Computed values

monoclinic Li₃Co₂VO₆ in C2/m, neutral oxygen-site vacancy (v(O)) (next to 1 Co, 3 Li and 2 V), 24-atom host supercell | DFT (PBEsol) | average outward displacement of the defect's nearest neighbors 0.045 Å | maximum atomic displacement in the host lattice 0.136 Å
hexagonal In₂Bi in P6̄m2 | DFT (PBEsol) | density of electronic states g(E) within roughly 0.2 eV on either side of the Fermi level 0.463 states/eV per atom | ⟨vF⟩ 10.09 10⁵ m/s
orthorhombic Cu₂GaAlO₄ in Pnnm | revPBE | calculated Eg 1.28 eV; vs measured: CuAl0.5Ga0.5O2 (alloy, R-3m): band gap = 2.84 eV (optical absorption)
monoclinic ordered WSe₀.₅Te₁.₅ in Pm, atomically thin sheet, layer number N = 1 | DFT (r2SCAN) (remark: doubtful) | valence band maximum below the vacuum level 4.61 eV